Simulation summary

With r²SCAN, we obtain for MgHfHg₆ (No. 187) (-1.5% uniaxial strain along [0001]) a volume per atom of 21.5 Å3/atom.
With SCAN, we obtain for elemental tin (Sn) (No. 221) (at 2 GPa) a volume per atom of 27.5 Å3/atom. Measurements on Sn (I41/amd) at ambient pressure find a volume of 27.06 Å³/atom (298 K, diffraction).